{"compound": "TaSi2", "system": "slab cut parallel to the (0001) plane, about 9 Å thick", "method": "optB86b-vdW", "WF [eV]": 4.35}
{"compound": "hexagonal Ti2PBr(11-20) slab", "space_group": "P-6m2, no. 187", "system": "6.7 Å film", "method": "PBE", "WF [eV]": 3.65}
{"compound": "orthorhombic FeNiB2(010) slab", "space_group": "Pmn2_1, no. 31", "system": "5.1 Å film", "method": "PBEsol", "WF [eV]": 4.62}
{"compound": "trigonal Hf2ZrC3(10-10) slab", "space_group": "P-3m1, no. 164", "system": "11.3 Å film", "method": "r2SCAN+rVV10", "WF [eV]": 3.92}
{"compound": "HfMoCN", "space_group": "P3m1", "system": "(11-20) surface, 4.4 Å film", "method": "LDA", "WF [eV]": 4.10}
{"compound": "tetragonal YRu2Si2(100) slab", "space_group": "I4/mmm, no. 139", "system": "8.3 Å film", "method": "PBEsol", "WF [eV]": 4.50}
{"compound": "rhombohedral C", "space_group": "R-3m, no. 166", "system": "2D form, 2 layers", "experimental value": "C (graphene, P63/mmc): work function = 4.6 eV (monolayer)", "method": "r2SCAN", "WF [eV]": 4.32}
{"compound": "tetragonal ThCoSi3(100) slab", "space_group": "I4mm, no. 107", "system": "6.2 Å film", "method": "r2SCAN+rVV10", "WF [eV]": 3.99}
{"compound": "gray antimony (Sb)", "system": "(10-11) slab, 7.2 Å film", "experimental value": "Sb (rhombohedral, R-3m): work function = 4.6 eV", "method": "LDA", "WF [eV]": 4.59}
{"compound": "trigonal Ag2In3(0001) slab", "space_group": "P-3m1, no. 164", "system": "11.7 Å film", "method": "PBEsol", "WF [eV]": 4.17}
{"compound": "monoclinic PtPdTe4(001) slab", "space_group": "P2_1/c, no. 14", "system": "13.3 Å film", "method": "PBE", "WF [eV]": 4.07}
{"compound": "ε-Ti2N", "space_group": "P42/mnm", "system": "(100) surface, 4.9 Å film", "method": "PBEsol", "WF [eV]": 3.40}